Computed values

At the hybrid DFT (HSE06) level, Zr2GeSeS4 (P3m1) shows a net magnetic moment of 0.0 μB/atom.
According to hybrid DFT (HSE06), Si(SO4)2 (P21/c) has a calculated least direct gap of 6.74 eV, a density of 3.09 g/cm³ and an energy above competing phases of 54 meV/atom.
At the the study of doping limits (r2SCAN+rVV10, against HSE06's band edges) level, BaY2S4 (Pnma, #62) shows a p-type doping limit above the valence-band top of -0.24 eV and a n-type doping limit below the conduction-band bottom of -1.04 eV.
At the DFT (r2SCAN) level, Li3AgAu2Ga6O12 (P-31m, #162) shows a net magnetic moment of 0.0 μB/atom.
At the DFT (r2SCAN) level, the (210) surface of Ba3ZnO4 (P4/mmm) shows a surface energy of 0.6 J/m2.
At the an optimally tuned hybrid (PBE-based, with a spin-orbit correction) level, CuPS3 (P42/mnm) shows a calculated excess of the least direct gap over the band gap, by the optimally tuned hybrid of 0.14 eV.
At the HSEsol level, Li6AgPb8Cl24 (C2) shows a calculated band gap of 1.3 eV.
According to r2SCAN+D4, Pt2Ag (P-3m1, #164) has a volume of 16 Å³/atom.
According to DFT (r2SCAN), a (113)-oriented Os3Ga2Ge3 surface (P-4n2, #118) (remark: may be polar) has a surface energy of 1.9 J/m2.
According to PET-MAD, a (210)-oriented Co2SiP surface (P21/c, #14) has an adsorption energy of whole H2O by a learned potential, which relaxed the structures of -0.87 eV.
According to DFT (r2SCAN), HfFeAl (Cmcm, #63) has a shear modulus of 94 GPa and a Young's modulus of 228 GPa.
According to DFT (PBEsol), VSeS (Imma, #74) has a formation energy of -0.8 eV/atom.
According to DFT (PBEsol), Li2Mg2Mo3O8 (Cm, #8) has a volume of 10 Å³/atom.
According to DFT (r2SCAN), NaLi2VSi4O12 (P-1, #2) has a volume of 11 Å³/atom.
At the DFT (r2SCAN) level, the (10-10) surface of K11Zr24N36 (P-31m) shows a surface energy of 1.8 J/m2.
At the derived from HSE06, and from the study of doping limits (r2SCAN, against HSE06's band edges) level, K27Li5Si32 (R3, #146) shows a span between the two doping limits of -0.26 eV.
According to r2SCAN+rVV10, Li7Ga9S16 (P1, #1) has a bulk modulus of 45 GPa.
At the hybrid DFT (HSE06) level, Ag2Te3O8 (P-1) shows a calculated least direct gap of 3.62 eV and a calculated band gap with spin-orbit coupling of 3.48 eV.
According to r2SCAN+rVV10, a (110)-oriented Cu2Te3 surface (C2/m, #12) has a surface energy of 0.4 J/m2.
At the r2SCAN+rVV10 level, Ta2NiS6 (C2/m) shows a volume of 19 Å³/atom.
At the DFT (r2SCAN) level, Li2Nb3Ga7O2 (Pmma, #51) shows a shear modulus of 69 GPa and a Young's modulus of 174 GPa.
According to r2SCAN+rVV10, Cs3Nb9Sb7 (P-6m2, #187) (without spin polarization) has a formation energy of -0.4 eV/atom.
At the G0W0@r2SCAN (with r2SCAN's spin-orbit coupling added) level, Cd2Al2Te5 (C2, #5) shows a calculated least direct gap by G0W0 with spin-orbit coupling of 2.44 eV and a calculated excess of the least direct gap over the band gap by G0W0 with spin-orbit coupling of 0.00 eV.
At the hybrid DFT (HSE06) level, ordered In0.5Ga0.5N (P-4m2, #115) shows a calculated band gap of 1.2 eV. In the lab, In0.5Ga0.5N (alloy, wurtzite, P63mc) shows a band gap of 1.75 eV (film, 295 K, optical absorption).